DFT results

formula & symmetry & case & theory & remark & theoretical E$_{gap}$ [eV] & expt. \\
\hline
fluorite-type AuIn$_2$ & - & -0.75% [111] uniaxial strain & HSE06 hybrid DFT & - & 0.00 & unstrained AuIn2 (Fm-3m): band gap 0 eV (a metal, no gap) \\
Ba$_2$In$_2$O$_5$ & No. 46 & -1% [010] uniaxial strain & HSE06 hybrid DFT & - & 2.18 & Ba2In2O5 (Ima2): optical gap 2.94 eV (at an unstated temperature, by diffuse reflectance spectroscopy, on a polycrystal) \\
Tl$_4$SiGeS$_{10}$ & No. 1 & - & HSE06 hybrid DFT & - & 1.93 & - \\
In$_4$Al$_3$Sb$_4$As$_3$ & No. 44 & at the lattice parameters of Ga$_4$Al$_3$Sb$_4$As$_3$ & HSE12 & - & 1.55 & - \\
Pt$_3$NiS$_8$ & No. 166 & under biaxial strain of +2.4% in the (10$\bar{1}$0) plane & rev-vdW-DF2 & doubtful: the gap is so narrow that the bands may be crossed or inverted & 0.12 & - \\
BaSrSn$_2$Se$_4$ & No. 10 & - & DD-PBE0 & - & 1.52 & - \\
SnSHCl & No. 160 & - & r2SCAN meta-GGA & doubtful: the gap is so narrow that the bands may be crossed or inverted & 0.11 & - \\
BaZrPb2O6 & P4mm & - & AM05 & - & 0.47 & - \\
TiPt$_2$S$_3$Se$_3$ & No. 156 & - & HSE06+D3 & - & 0.76 & - \\
ordered CdSe$_{0.5}$Te$_{0.5}$ & No. 160 & - & B1WC & - & 1.03 & - \\
RuCo2Ni2Si10 & R3m & -3.6% biaxial strain in the (0001) plane & HISS & - & 0.00 & - \\
ScNiSb & F-43m & on the lattice of LuNiSb & DFT (PBEsol) & - & 0.25 & unstrained ScNiSb (F-43m): band gap 0.38 eV (Arrhenius fit of resistivity) \\
BaCaZnSe$_3$ & No. 1 & 67% unlike-species pairs, P1 ordering & HSE06 hybrid DFT & - & 2.74 & - \\
La$_2$Ir$_4$Si$_4$ON & No. 123 & - & WC & - & 0.00 & - \\
Au$_2$CuIn & No. 225 & - & HISS & - & 0.00 & - \\
Ni$_2$Cu$_7$ & No. 71 & - & AM05 & - & 0.00 & - \\